## Ge2Si in P3m1
PBE0@PBE results
calculated smallest direct gap: 1.828 eV

## δ-titanium nitride
DFT (PBE) results
volume: 9.6 Å³/atom
measured: volume 9.49 Å³/atom (diffraction)

## α-zirconium in P6_3/mmc, no. 194
DFT (PBEsol) results
volume: 22.4 Å³/atom
measured: volume 23.28 Å³/atom (diffraction)

## ScMnO3 in P63/mmc
DFT (PBEsol) results
volume: 10.9 Å³/atom